First-principles data

Within HSE06, Ge$_{5}$Si(100) surface in C2/m, No. 12 (11.9 Å film, hydrogen-capped) is found to have a theoretical minimum vertical band gap of 1.495 eV and a surface energy referenced to the bulk and molecular H$_{2}$ of 0.263 J/m^2. MgCd$_{2}$Hg$_{2}$Se$_{5}$(100) surface in I$\bar{4}$m2, No. 119 (6.5 Å film) was studied in HSE06, where its theoretical minimum vertical band gap equals 1.841 eV. fluorite-type radium fluoride(111) surface (11.0 Å film) was studied in HISS, where its theoretical minimum vertical band gap equals 8.371 eV. Within HSE06, RbCl$_{2}$(100) surface in I4/mmm, No. 139 (4.5 Å film) is found to have a theoretical minimum vertical band gap of 3.966 eV. AuAlS$_{2}$(010) surface in P2/c, No. 13 (7.1 Å film) was studied in HSE03, where its theoretical minimum vertical band gap equals 2.362 eV. potassium bismuth sulfide in P$\bar{3}$m1, No. 164 was studied in sX-LDA, where its theoretical minimum vertical band gap equals 2.073 eV. In experiments on KBiS2 (alloy, Fm-3m), the band gap is 1.23 eV (diffuse reflectance). A 2D sheet of Hf$_{2}$ZrSnS$_{8}$ in C2/m, No. 12 (3 layers) was studied in LDA, where its theoretical minimum vertical band gap equals 1.063 eV. Tl$_{5}$Br$_{4}$I in C2/m, No. 12 was studied in mBEEF, where its theoretical minimum vertical band gap equals 2.880 eV. Within WC, zirconium titanate(001) surface in C2/m, No. 12 (21.7 Å film) is found to have a theoretical minimum vertical band gap of 2.621 eV. As measured, bulk ZrTiO4 (alloy, Pbcn) has a band gap of 3.65 eV (diffuse reflectance at room temperature). Within HSE06, Rb$_{2}$OsO$_{4}$(101) surface in I$\bar{4}$2m, No. 121 (5.1 Å film) is found to have a theoretical minimum vertical band gap of 2.636 eV. Within r2SCAN+D3(BJ), ZrSn$_{4}$S$_{2}$Se$_{8}$ in Cm, No. 8 is found to have a theoretical minimum vertical band gap of 0.910 eV. The (101) surface of scheelite-type CaMoO4 in I41/a (4.7 Å film) was studied in HISS, where its theoretical minimum vertical band gap equals 6.880 eV. Experiment gives bulk CaMoO4 (tetragonal scheelite, I41/a) a band gap of 4.5 eV (single crystal, optical absorption). HgZnO$_{2}$ in R$\bar{3}$m, No. 166 was studied in HSE06, where its theoretical minimum vertical band gap equals 2.477 eV. Pb$_{3}$SnS$_{2}$Se$_{2}$(110) surface in P4/mmm, No. 123 (11.9 Å film) was studied in r2SCAN, where its theoretical minimum vertical band gap equals 1.396 eV. Ga$_{3}$B$_{2}$NP$_{4}$(11$\bar{2}$0) surface in R3m, No. 160 (3.4 Å film) was studied in HISS+SOC, where its theoretical minimum vertical band gap equals 3.024 eV. Within LDA, rhombohedral sodium azide(11$\bar{2}$0) surface (10.9 Å film) is found to have a theoretical minimum vertical band gap of 4.010 eV. Mg$_{4}$SeTe$_{3}$(11$\bar{2}$0) surface in R3m, No. 160 (8.9 Å film) was studied in HSE06, where its theoretical minimum vertical band gap equals 3.349 eV. ZrTeS$_{4}$ in C2/m, No. 12 was studied in LDA, where its theoretical minimum vertical band gap equals 0.918 eV. Within r2SCAN, a sheet of SnP2O6F2 in P-3 (2 layers) is found to have a theoretical minimum vertical band gap of 5.805 eV. Within HSE06, BaCaCdPAs(110) surface in Cmc2$_{1}$, No. 36 (12.7 Å film) is found to have a theoretical minimum vertical band gap of 1.406 eV. InGa$_{2}$AlP$_{4}$(11$\bar{2}$0) surface in P3m1, No. 156 (7.8 Å film) was studied in HSE06, where its theoretical minimum vertical band gap equals 2.627 eV. Within HSE06, the (10-10) surface of TeO3 in R-3c (4.3 Å film) (remark: doubtful: the cells may differ in a second way, such as a distortion that only some of them made, so their differences needn't come from the stated change) is found to have a theoretical minimum vertical band gap of 3.327 eV. Within HSE03, the (110) surface of Ca3SnSe4 in P4/mmm (5.9 Å film) is found to have a theoretical minimum vertical band gap of 2.148 eV. Within HSE06+D3(BJ), a 2D sheet of Te$_{2}$Se in R3m, No. 160 (1 layer) is found to have a theoretical minimum vertical band gap of 1.479 eV and a hole eff. mass (directional harmonic avg.) of 0.589 m0.